Calculated properties

Formula, Space group, System, Method, Remark, Result, observed
ordered Sn0.75Ge0.25S0.25Se0.5Te0.25, -, "freestanding sheet, with the lattice vectors of Pb3GeSSe2Te", PBE+rVV10L, doubtful, electron affinity 3.65 eV, -
orthorhombic O6 Pb2 Ru1 Ti1, Pmm2, under biaxial strain of +0.8% in the (001) plane, DFT (PBE), -, longest distance from Pb to its first shell of neighbours 3.098 Å; strain normal to the (001) plane -0.878 %, -
Zr2TaNb2N5, R3m, -2.25% biaxial strain in the (0001) plane, DFT (PBEsol), -, "density of states within about 0.2 eV of the Fermi level 0.412 states/eV per atom; energy relative to the unstrained cell 14.71 meV/atom; mean in-plane stress, positive in tension -9.354 GPa", -
trigonal Pb1 Si1 Sn2, P3m1, -, DFT (PBE), without LO-TO splitting, highest zone-center phonon frequency 397 cm⁻¹, -
orthorhombic SnCN2H5Br3, Amm2, -, DFT (PBEsol), -, formation energy -0.55 eV per atom, -
cubic strontium chromium rhenium oxide (Sr2CrReO6), Fm-3m, under biaxial strain of +0.5% in the (001) plane, MACE-MPA-0 (machine-learned potential), -, volume 12.5 Å³ per atom, -
W4S5Se3, P3m1, -2% biaxial strain in the (0001) plane, GFN1-xTB (tight binding), -, "energy relative to the unstrained cell 10.37 meV/atom; mean in-plane stress, positive in tension -4.866 GPa", -
anti-La2O3-type Mg3Sb2, -, under biaxial strain of +1% in the (11-20) plane, GW (G₀W₀@PBE), -, calculated band gap 0.54 eV, "unstrained Mg3Sb2 (hexagonal, P-3m1): band gap 0.82 eV"
monoclinic Ir1 Na4 O6 Ru1, C2, -, DFT (PBE), -, formation energy -1.26 eV per atom, -
CaMnO3, Pnma, -, PW91, not the ground state; doubtful: it includes the strain energy of another functional's geometry, formation energy -2.51 eV per atom, formation enthalpy -1238 kJ/mol (powder)
monoclinic Ag1 B4 C4 In1, P2/m, -, DFT (PBE), -, lattice constant a 4.717 Å; lattice constant b 2.795 Å; lattice constant c 8.725 Å; density 4.569 g/cm³; mean distance to the nearest neighbour 1.717 Å; β of the conventional cell 97.32 °, -
PdAuSn8, C222, -, PET-OMat-S (machine-learned potential), -, lowest optical phonon at the zone centre (negative if imaginary) 34.50 cm⁻¹, -
V3O4, Fd-3m, -, optB86b-vdW, not the ground state, net magnetic moment 0.28 μB per atom, -
hexagonal Cr6 Ir1 Pd1, P-6m2, -, r2SCAN meta-GGA, doubtful: it includes the strain energy of another functional's geometry, formation energy 0.41 eV per atom, -
trigonal C1 Cr1 Hf1, P3m1, -, PET-OMat-S (machine-learned potential), without LO-TO splitting, highest zone-center phonon frequency 590 cm⁻¹, -
monoclinic C2 S4 Zn1, P2_1/c, -, r2SCAN+D3(BJ), -, volume 18.4 Å³ per atom, -
monoclinic Hf1 N6 Ti5, P2/m, under biaxial strain of -2.4% in the (001) plane, GFN1-xTB (tight binding), -, "energy relative to the unstrained cell 13.44 meV/atom; mean in-plane stress, positive in tension -10.62 GPa", -
monoclinic Mo2 Ta1 W1, P2/m, -, PET-MAD-S 1.6 (machine-learned potential), -, lowest optical phonon at the zone centre (negative if imaginary) 126.0 cm⁻¹, -
trigonal Ge3 P4, P31c, -, DFT-LDA, -, volume 20.7 Å³ per atom, -
Mo2SeS3, -, "sheet, -2.4% uniaxial strain along a shortest lattice vector", DFT (PBEsol), -, lattice constant a 3.095 Å; lattice constant b 5.517 Å; mean distance to the nearest neighbour 2.400 Å; height between the outermost atoms 3.293 Å; shortest distance from Mo to its first shell of neighbours 2.377 Å; longest distance from Mo to its first shell of neighbours 2.524 Å, -
Zn2As2O7, C2/m, -, PBE0@PBE, -, calculated band gap 4.47 eV, -
tetragonal Ba3 S5 Sn1, I4/mcm, under biaxial strain of +3% in the (001) plane, revPBE, -, mean electron effective mass 0.72 electron masses, -
Hf2ZrTiO8, C222, -, rev-vdW-DF2, -, mean electron effective mass 0.87 electron masses, -
MgZnO2, P4/mmm, -, LDA+U, -, volume 9.2 Å³ per atom, -